r²SCAN+rVV10 predicts that yellow-phase CsI3Sn has a volume of 43.4 Å³/atom. When CsI3Sn (Pnma) is measured, the volume is 43.59 Å³/atom (300 K, diffraction). r²SCAN+rVV10, averaged at 300 K predicts that Br4OW (space group I4, No. 79) has a mean hole mass of 2.95 mₑ. r²SCAN+rVV10 gives BeF4Li2 (space group Cmcm, No. 63) a calculated band gap of 7.67 eV. strained cells' stresses (r²SCAN+rVV10) gives BiNaTe2 (space group R-3m, No. 166) (temperature: 600, carriers: holes, doping: 19) a longitudinal modulus, as AMSET was given it of 58 GPa.